First-principles data

Cu2Zn5Ga12 in C2/m by r²SCAN => ΔEf 0.08 eV per atom
K₆Pd₃Br₄Cl₈ in Amm2 by r²SCAN+rVV10 => ΔEf -1.55 eV per atom
Ag₃Sc₃TiS₈ in R3̄m by r²SCAN => ΔEf -1.40 eV per atom
Gd₃Ni in Pnma by r²SCAN => ΔEf -0.16 eV per atom
Fr₄Pb₃Cl₁₀ in I4/mmm by r²SCAN+rVV10 => ΔEf -1.85 eV per atom
Sr₂MnMoO₆ in P1 by r²SCAN+U => ΔEf -2.63 eV per atom
SrRuRh₂Ga₄ in R3̄m by r²SCAN => ΔEf -0.59 eV per atom
Na3Sr2NpO6 in C2/m by r²SCAN => ΔEf -2.67 eV per atom
La₂O₂S in P6₃/mmc by r²SCAN => ΔEf -3.43 eV per atom [experimental value: La2O2S (P-3m1): formation enthalpy = -1724 kJ/mol, or -3.573 eV/atom (powder, average of compiled experimental values)]
Ag2ZnSn in P4/mmm by r²SCAN => ΔEf 0.10 eV per atom
P2O3 in P21/c by r²SCAN+rVV10 => ΔEf -1.65 eV per atom [experimental value: P4O6 (P21/m): formation enthalpy = -1640.1 kJ/mol (298 K)]
Pd₃Zn₂In₂ in C2/m by r²SCAN => ΔEf -0.47 eV per atom
IrPCl₂ in P3m1 by r²SCAN+rVV10 => ΔEf -0.89 eV per atom
HfFe₂Al₅ in I4/mmm by r²SCAN => ΔEf -0.31 eV per atom
Fr₃Cu₂Br₇ in I4/mmm by r²SCAN+rVV10 => ΔEf -1.21 eV per atom
Ag₂As₃ in C2/m by r²SCAN => ΔEf 0.06 eV per atom